## Pd6BiSb (space group Pmma)
r2SCAN results
volume: 16.7 Å3/atom

## GdTc3O12 (space group R3c)
r2SCAN results
volume: 21.6 Å3/atom

## KBiCd2F8 (space group Pmmm)
r2SCAN results
volume: 14.6 Å3/atom

## SrCa2GeO (space group P4/mmm)
r2SCAN results
volume: 22.5 Å3/atom

## BaAg2GeTe4 (space group I222)
r2SCAN+rVV10 results
volume: 32.0 Å3/atom

## Sc12Co6Ge (space group Im-3)
r2SCAN results
volume: 18.6 Å3/atom

## Rb3Pa3US8 (space group R-3m)
r2SCAN+rVV10 results
volume: 29.1 Å3/atom

## HfV5Mo6 (space group Immm)
r2SCAN results
volume: 14.9 Å3/atom

## Rb2Ni3PdF12 (space group R-3m)
r2SCAN+U results
volume: 15.1 Å3/atom

## Zr3TiIn2 (space group Cmmm)
r2SCAN results
volume: 21.5 Å3/atom

## CeBN2 (space group P-1)
r2SCAN results
volume: 12.3 Å3/atom
measured: volume = 12.31 Å³/atom (diffraction)

## Cu8SeS5 (space group F-43m)
r2SCAN results
volume: 16.6 Å3/atom

## Y2MgSe4 (space group Pnma)
r2SCAN+rVV10 results
volume: 27.8 Å3/atom

## Y2Co2IrB6 (space group Cmmm)
r2SCAN results
volume: 10.8 Å3/atom

## TiCo2 (space group P63/mmc)
r2SCAN results
volume: 12.4 Å3/atom
measured: TiCo2 (Fd-3m): volume = 12.55 Å³/atom (diffraction)

## Ta6FeGa (space group Pm-3)
r2SCAN results
volume: 16.8 Å3/atom